* rhombohedral graphite (carbon), +0.75% biaxial strain parallel to (0001): GFN1-xTB (tight binding) mean atomic volume 8.7 A^3/atom [observed: unstrained C (R-3m): volume = 8.74 Å³/atom (diffraction)]
* YIn₄N₅ (No. 12): DFT-r2SCAN me* 0.11 m_0
* SrPbSn2O6 (Pmm2): PBEsol+U calculated band-gap energy 0.56 eV
* PtNiS2 (Pmmm), +1.5% biaxial strain in the (001) plane: DFT-PBE strain energy 3.579 meV/atom, average in-plane stress (σxx + σyy)/2 (tensile > 0) 2.180 GPa